Mg3GeN3 [R-3] by PET-MAD-S 1.6 (machine-learned potential) => energy of formation -0.70 eV per atom
Nb4InGeN2 [P-6m2] by DFT-PBEsol => energy of formation -0.77 eV per atom
ordered InP0.8Sb0.2 [I-4] by PBEsol+D3(BJ) => energy of formation -0.10 eV per atom
intermetallic HfIr2Ga [I4/mmm] by DFT-r2SCAN => energy of formation -0.88 eV per atom
lanthanum ruthenium silver carbide La2RuAgC [P4/mmm] by PBEsol+SOC (remark: doubtful: it includes the strain energy of another functional's geometry) => energy of formation -0.22 eV per atom
Lu2Hf2O7 (lutetium hafnate) [C2/m] by BLYP (remark: doubtful: it includes the strain energy of another functional's geometry) => energy of formation -3.70 eV per atom
SrCa2LaIr [P4/mmm] by PET-OMat-S (machine-learned potential) => energy of formation -0.30 eV per atom
iridium platinum nickel silicide IrPtNiSi3 [R3m] by DFT (LDA) (remark: doubtful: it includes the strain energy of another functional's geometry) => energy of formation -0.43 eV per atom
strontium bismuth oxide SrBi2O6 [P-31m] by DFT-HSE06 => energy of formation -1.36 eV per atom
iron indium silicide FeIn2Si [P6_3/mmc] by DFT (LDA) (remark: doubtful: it includes the strain energy of another functional's geometry) => energy of formation 0.09 eV per atom
intermetallic TaNb2W2Mo [Cmmm] by DFT (LDA) => energy of formation -0.08 eV per atom
MgCdZnTeSe2 [Pm] by DFT (LDA) (remark: doubtful: it includes the strain energy of another functional's geometry) => energy of formation -0.67 eV per atom
TaBS [R-3m] by DFT (LDA) => energy of formation -1.06 eV per atom
ordered W0.125Mo0.875 [Cmmm] by PET-OMAD-S (machine-learned potential) => energy of formation 0.00 eV per atom
intermetallic TaNb2Au6 [R-3m] by LAK (remark: doubtful: it includes the strain energy of another functional's geometry) => energy of formation 0.04 eV per atom
intermetallic ScRh3 [Pm-3m] by DFT-r2SCAN => energy of formation -0.66 eV per atom [lab value: formation enthalpy = -206.8 kJ/mol (powder, direct synthesis calorimetry)]